* Mo$_2$O$_6$TaTi (R3): r2SCAN (remark: doubtful: a missing or small moment may come from starting with too little spin, or none) average volume per atom 11 Å^3/atom
* NaPbCoH6 (F-43m): optB88-vdW average volume per atom 10 Å^3/atom
* CdRb$_2$Sb$_2$Sr (P$\bar{4}$m2): PBEsol average volume per atom 38 Å^3/atom
* PtTe$_4$Ti (P2/m), at a pressure of 2 GPa: r²SCAN+D3(BJ) average volume per atom 26 Å^3/atom
* AgSSeY (P2$_1$), at a pressure of 8 GPa: HSE06 average volume per atom 21 Å^3/atom
* 27H-carborundum, ε$_{biax}$ = -0.5% in the (0001) plane: PBEsol average volume per atom 10 Å^3/atom [measured: unstrained SiC (24-layer polytype, R3m): volume = 10.37 Å³/atom (diffraction)]
* Co$_4$GaPt$_4$ (I4/mmm): r2SCAN average volume per atom 13 Å^3/atom
* Os2PO5 (I41/amd): CHGNet 0.3.0 (machine-learned potential) average volume per atom 12 Å^3/atom
* In$_2$NSn (P6$_3$/mmc): MACE-MPA-0 (machine-learned potential) average volume per atom 21 Å^3/atom
* Ta12IrRh3 (Fm-3): PBEsol average volume per atom 17 Å^3/atom
* Pb$_4$Si$_3$Sn$_5$ (P3m1), at a pressure of 2 GPa: r2SCAN average volume per atom 32 Å^3/atom
* NbWSe5 (P21/m): r²SCAN+rVV10 average volume per atom 22 Å^3/atom
* Br$_2$Cl$_2$Rb$_2$Zn (I4/mmm): PBEsol average volume per atom 29 Å^3/atom
* Ti2Co3Ga (R-3m): r2SCAN average volume per atom 13 Å^3/atom
* CsF$_6$Ir (R$\bar{3}$m): PBEsol average volume per atom 18 Å^3/atom
* Ge$_2$Rh$_2$U (I4/mmm): PBEsol average volume per atom 17 Å^3/atom